Simulation summary

TiMoN2 in P4/mmm; DFT-r2SCAN; density of states within about 0.2 eV of the Fermi level 0.549 states/eV per atom; mean Fermi velocity 5.568 10⁵ m/s
PdNiSi in P4/nmm; WC; density of states within about 0.2 eV of the Fermi level 0.138 states/eV per atom
UIr2Si2 in P4/nmm; DFT-HSE06 (remark: not the ground state); density of states within about 0.2 eV of the Fermi level 0.297 states/eV per atom; spin polarisation near the Fermi level -14.71 %; largest spin moment on one atom 2.050 μB; vs measured: ordered moment = 0.1 μB (for U, neutron diffraction)
TaCo in Pnma; vdW-DF-C09; density of states within about 0.2 eV of the Fermi level 0.650 states/eV per atom
Fe2Mn7 in P-62m; optPBE-vdW; density of states within about 0.2 eV of the Fermi level 1.373 states/eV per atom
CrNi3Se2S2 in Cmm2; optB86b-vdW; density of states within about 0.2 eV of the Fermi level 1.019 states/eV per atom
Co3Pt2Fe3 in R-3m; DFT (LDA); density of states within about 0.2 eV of the Fermi level 1.326 states/eV per atom; spin polarisation near the Fermi level -74.81 %; largest spin moment on one atom 2.764 μB
NdNi4Cu in Cmmm; DFT-PBEsol (remark: doubtful: the run may have ended in a false, metastable or unconverged electronic or spin state); density of states within about 0.2 eV of the Fermi level 2.428 states/eV per atom; spin polarisation near the Fermi level 77.08 %
Ta3Ni4 in I4/mmm, -2% uniaxial strain along [100]; DFT-PBEsol; density of states within about 0.2 eV of the Fermi level 0.523 states/eV per atom; energy relative to the unstrained cell 2.731 meV/atom; uniaxial stress, positive in tension -2.993 GPa
HfPt3Si4 in Pm; SOGGA; density of states within about 0.2 eV of the Fermi level 0.346 states/eV per atom
Pt5RuZn4 in P4/mmm; vdW-DF-cx; density of states within about 0.2 eV of the Fermi level 0.541 states/eV per atom
Rh4Zn3Sb in I4/mmm; LDA (VWN); density of states within about 0.2 eV of the Fermi level 0.224 states/eV per atom
TiPt2S2Se4 in P-3m1; MS0; density of states within about 0.2 eV of the Fermi level 0.231 states/eV per atom
CsNaMgPb in Ama2, +0.75% uniaxial strain along [001]; r2SCAN+rVV10 (remark: doubtful: the average over energy may be far from the value at the Fermi level itself, and can even change the other way); density of states within about 0.2 eV of the Fermi level 0.321 states/eV per atom
V3Cr2Al in P4/mmm; DFT-r2SCAN; density of states within about 0.2 eV of the Fermi level 0.699 states/eV per atom
Zr4Cr2IrRh in P4/mmm, on the lattice of Nb4Cr2IrRh; DFT-r2SCAN; density of states within about 0.2 eV of the Fermi level 0.505 states/eV per atom; spin polarisation near the Fermi level -58.06 %; largest spin moment on one atom 1.621 μB
Mo3B2 in P4/mbm; DFT (LDA); density of states within about 0.2 eV of the Fermi level 0.503 states/eV per atom
NbW6Al in P4/mmm, +2.4% biaxial strain in the (001) plane; DFT-r2SCAN; density of states within about 0.2 eV of the Fermi level 0.761 states/eV per atom; energy relative to the unstrained cell 20.58 meV/atom; mean in-plane stress, positive in tension 8.279 GPa
ScPdSn2 in P4/nmm; LDA (VWN); density of states within about 0.2 eV of the Fermi level 0.563 states/eV per atom
WSb2 in I4/mcm; DFT (LDA); density of states within about 0.2 eV of the Fermi level 0.693 states/eV per atom
Re3Ir in Pm-3m; DFT-r2SCAN (remark: doubtful); density of states within about 0.2 eV of the Fermi level 0.696 states/eV per atom; elastic constant C12 305.2 GPa
LaCuAl4Ge2 in R-3m; DFT-HSE06; density of states within about 0.2 eV of the Fermi level 0.156 states/eV per atom
AsP3 in R3m; DFT (LDA); density of states within about 0.2 eV of the Fermi level 0.195 states/eV per atom; mean Fermi velocity 6.597 10⁵ m/s
calcium disilicide in I41/amd; optB88-vdW+SOC; density of states within about 0.2 eV of the Fermi level 0.261 states/eV per atom
Rh4Co2In2BC in I4/mmm; SCAN; density of states within about 0.2 eV of the Fermi level 0.464 states/eV per atom; spin polarisation near the Fermi level -20.90 %; largest spin moment on one atom 1.438 μB
VMnIrRh in Pmmm; DFT-PBEsol (remark: doubtful); density of states within about 0.2 eV of the Fermi level 0.833 states/eV per atom; mean Fermi velocity 4.171 10⁵ m/s; spin polarisation near the Fermi level -32.41 %; largest spin moment on one atom 2.169 μB; magnetocrystalline anisotropy (positive for an easy axis) -0.229 meV/atom; magnetocrystalline anisotropy per volume (positive for an easy axis) -2.845 MJ/m³
Al2B2N3As in P3m1, on the lattice of Ga2B2N3As; OFR2; density of states within about 0.2 eV of the Fermi level 0.184 states/eV per atom
BaSrCuP2 in Cmc21, +2% biaxial strain in the (001) plane, other dimensions held; DFT-HSE06; density of states within about 0.2 eV of the Fermi level 0.393 states/eV per atom
Ti2PtSe6 in C2/m; vdW-DF-C09; density of states within about 0.2 eV of the Fermi level 0.199 states/eV per atom
LiZr3O6 in Cm; DFT-r2SCAN; density of states within about 0.2 eV of the Fermi level 0.358 states/eV per atom
MgIn2P2 in P63/mmc; WC; density of states within about 0.2 eV of the Fermi level 0.063 states/eV per atom
ZrTa2S2Se4 in P3m1; TM; density of states within about 0.2 eV of the Fermi level 0.648 states/eV per atom